Calculated properties

WC run on CsMgP (P4/nmm) (remark: doubtful: it includes the strain energy of another functional's geometry) finished: heat of formation = -0.7 eV per atom
SevenNet-l3i5 (machine-learned potential) run on Ti3Ir2CoAl3 (P-62m) finished: cell volume per atom = 15 Å^3/atom
WC run on Hf2TiN2 (R-3m) finished: electronic DOS in a window of about ±0.2 eV centered on the Fermi energy = 0.496 states/eV per atom
r²SCAN run on Mg2Pd3Sn (P-3m1) finished: cell volume per atom = 16 Å^3/atom
HSE06 run on MgTiRhAl (F-43m) finished: computed direct band gap = 1.862 eV
PBEsol run on NbRu (Pmmn) finished: cell volume per atom = 16 Å^3/atom [experimental value: NbRu (P4/mmm): volume 15.88 Å³/atom (diffraction)]
r²SCAN run on AgCuCdSiSe4 (I-4), +3.6% uniaxial strain along [110] finished: E(ε) − E(0) = 5.441 meV atom⁻¹, uniaxial stress σ (positive in tension) = 2.028 GPa
PBEsol run on MnCo2Ga3 (P4/mmm), (110) in-plane biaxial strain of -3.6% finished: cell volume per atom = 11 Å^3/atom
HSE06 run on Cs4RbCuO2Te (P4/mmm), +2.25% shear strain between [110] and [001] finished: computed direct band gap = 1.977 eV, E(ε) − E(0) = 0.322 meV atom⁻¹, shear stress = 0.124 GPa
PET-OMat-S (machine-learned potential) run on half-Heusler CuMgBi (F-43m) finished: heat of formation = -0.1 eV per atom
PET-OMat-S (machine-learned potential) run on CaAs2N4 (Cc) finished: ΘD (elastic) = 421.4 K
PBEsol run on AcScSeO6 (P312) finished: B0 = 133 GPa
r²SCAN+rVV10+SOC run on LaRu2Ge2N (Fmmm) finished: electronic DOS in a window of about ±0.4 eV centered on the Fermi energy = 0.492 states/eV per atom
PET-OMat-S (machine-learned potential) run on NaZn2AlTe4 (I-42m) finished: lowest zone-center optical phonon frequency (negative if imaginary) = 39.81 1/cm
r²SCAN+D3(BJ) run on SiGe3Te4I4 (P1) finished: cell volume per atom = 36 Å^3/atom
PBEsol run on PbSc2RuO6 (R3), (0001) in-plane biaxial strain of -1% finished: magnetic moment per atom = 0.2 μB/atom